| compound | symmetry | theory | remark | calculated bandgap energy [eV] | experiment |
|---|---|---|---|---|---|
| Tb(SeO3)Br | Pnma | HSE06 hybrid DFT | 4f levels left out | 5.50 | - |
| Ca7Cu16MgS16 | P-3m1 | r2SCANh | - | 2.06 | - |
| MgO2Zn | Pmc21 | HSE06 hybrid DFT | - | 3.89 | Mg0.5Zn0.5O (alloy): band gap = 4.5 eV (film) |
| BaO5Ti2 | Pnma | HSE06 hybrid DFT | - | 4.70 | BaO5Ti2 (C2): band gap = 3.4 eV (single crystal, optical absorption edge) |
| Ni2NbBO6 | Pnma | HSE06 hybrid DFT | - | 4.51 | - |
| CaP2Pd2 | I4/mmm | r2SCAN+rVV10 | - | 0.00 | band gap = 0 eV (ThCr2Si2 type, a metal, no gap) |
| GdFeO3-type BaS3Zr | - | HSE06 hybrid DFT | - | 1.80 | band gap = 1.81 eV (distorted perovskite, ceramic, 300 K, photoluminescence) |
| Na2O4S-V | - | HSE06 hybrid DFT | - | 7.11 | - |
| Al2Cu2STe3 | C2 | r2SCAN+rVV10 | - | 1.41 | - |
| CaSnSiO5 | C2/c | HSE06 hybrid DFT | - | 5.41 | - |
| Al2GaN3 | Cm | DD-r2SCANH with spin-orbit coupling | - | 5.52 | Al2GaN3 (alloy, P63mc): band gap = 4.87 eV (film, optical transmittance and reflectance) |
| Cd(NO3)(OH)·H2O | Pbca | r2SCAN+rVV10 | - | 3.81 | - |
| InIr2O6 | P21/m | HSE06 hybrid DFT | - | 0.63 | - |
| PaAs | Fm-3m | r2SCAN meta-GGA | - | 0.00 | - |
| BaCl5Gd | C2/c | HSE06 hybrid DFT | - | 5.25 | - |
| HoP5 | P21/m | an optimally tuned hybrid | 4f levels left out | 0.63 | - |
| BaN8Nb8O24Sr15 | Cm | G0W0 with spin-orbit coupling | - | 1.76 | - |
| BaFe2O5Y | Pmma | HSE06 hybrid DFT | - | 2.00 | - |
| InKSe2 | I-42d | HSE06 hybrid DFT | - | 2.26 | InKSe2 (C2/c): band gap = 2.71 eV (film, UV/visible spectroscopy) |
| GaGeTe | R-3m | HSE06 hybrid DFT | - | 0.90 | - |
| KNd2CuS4 | Cmcm | HSE06 hybrid DFT | 4f levels left out | 1.88 | - |
| SSb2Te2 | Pnma | HSE06 hybrid DFT | - | 0.66 | - |
| S4Sc2Sr | Pnma | DD-r2SCANH with spin-orbit coupling | - | 2.66 | - |
| cubic N4Zr3 | - | r2SCAN meta-GGA | - | 1.01 | band gap = 1.6 eV (cubic Th3P4 type, direct; spectroscopy combined with theory, soft X-ray spectroscopy) |
| AgCd2InS4 | Cm | HSE06 hybrid DFT | - | 1.24 | - |
| Ba2Ta6O15(TeO3)2 | C2/m | HSE06 hybrid DFT | - | 4.40 | - |
| As2LaP3 | P21/m | HSE06 hybrid DFT | - | 0.06 | - |
| Sr7HfN6 | Pbcn | HSE06 hybrid DFT | - | 2.04 | - |
| YCu2ScTe4 | P2/m | HSE06 hybrid DFT | - | 0.73 | - |
| AgCu7Ge8N8O8 | Cm | DD-r2SCANH with spin-orbit coupling | - | 2.82 | - |
| alpha-O8Pb3V2 | - | G0W0 with spin-orbit coupling | - | 4.43 | - |
| AgZnGaSe3 | C2221 | DD-r2SCANH with spin-orbit coupling | - | 1.72 | - |